First-principles data

LT-TiPtGe, -1% uniaxial strain along [001] by DFT (PBEsol) → computed smallest direct gap 1.795 eV
Ca$_3$Sn$_2$PbS$_6$ (C2/m) by GW (G0W0@r2SCAN) (remark: doubtful: the gap is so narrow that the bands may be crossed or inverted) → computed smallest direct gap 0.138 eV
RuP4 (C2221) by r2SCAN meta-GGA → computed smallest direct gap 1.495 eV; vs measured: RuP4 (r, CdP4 type, P21/c): band gap 0.38 eV (powder, 300 to 500 K, thermal gap, twice the resistivity activation energy, resistivity vs temperature)
B3 MgTe, -2.4% uniaxial strain along [001] by HSE06 hybrid DFT → computed smallest direct gap 3.212 eV; vs measured: unstrained MgTe (F-43m): band gap 3.67 eV (2 K)
BiAlTe3 (P21/m) by HSE06 hybrid DFT → computed smallest direct gap 0.604 eV, m$_h$* (harmonic average over directions) 0.603 m_0
Ca$_2$ScO$_3$Cl (P4/nmm), on the lattice of Sr2ScO3Cl by M06 → computed smallest direct gap 6.184 eV
NaY2AgSe4 (P2/m), at 2 GPa by HSE06 hybrid DFT → computed smallest direct gap 2.824 eV
AgIrS$_2$ (R$\bar{3}$m), on the lattice of AuIrS2 by HSE06 hybrid DFT → computed smallest direct gap 2.374 eV